Formula, Space group, System, Functional, Remark, Result, expt.
Pb2Sn4Se3Te3, P2/m, "(110) surface, 3.8 Å film", DFT (PBEsol), -, surface energy σ 0.48 J/m^2, -
Al2Cu, -, "(101) surface slab, about 8 Å thick, with Rh for the outermost Cu", DFT (r2SCAN), -, E_vac − EF 4.73 eV, -
β-H2NiO2, -, -, r2SCAN+rVV10, -, maximum spin magnetic moment on a single atom 1.687 μB, "ordered moment 2 μB (beta, brucite type, powder, for Ni, neutron diffraction)"
PtCuAl4, R-3m, "neutral Cu interstitial, 24-atom cell", AM05, -, D(E) averaged from about 0.4 eV below to about 0.4 eV above EF 0.320 states/eV per atom, -
RhGe, Pnma, "(001) surface, 13.0 Å film", vdW-DF-cx, -, D(E) averaged from about 0.2 eV below to about 0.2 eV above EF 0.446 states/eV per atom, -
monoclinic CdZnCl4, C2/m, -, r2SCAN+D3(BJ), -, me* 0.39 m_e, -
BiSb3Se6, -, "neutral Se vacancy defect (Vac_{Se}) (site 4 of 6) in a sheet, 20-atom cell", HSE03, "doubtful: the step to a band edge, which was taken from another method's bands, may not hold here", E_vac − EF 4.85 eV, -
triclinic AlIn3P2As2, P1, -, hybrid DFT (HSE06), -, calculated bandgap energy 1.47 eV, -
CdPbSSe, R3m, "(11-20) surface, 8.1 Å film", HSE06@PBE, -, calculated bandgap energy 1.89 eV, -
Fe2GeSi, P21, "(100) surface, 4.6 Å film", DFT (r2SCAN), -, calculated bandgap energy 0.00 eV, -
rhombohedral TiWMoC2, R3m, "neutral H interstitial (H_{i}), 35-atom cell", rev-vdW-DF2, -, D(E) averaged from about 0.4 eV below to about 0.4 eV above EF 0.565 states/eV per atom, -
Ga7AlP8, P-4m2, "C substituting for P (site 4 of 4), 12.5% C", DFT (PBEsol), -, lattice parameter a 3.781 Å; length of lattice vector c 21.16 Å; avg. dopant–NN distance (4 neighbors) 2.072 Å; ΔV/V (per-atom volumes) -6.197 %, -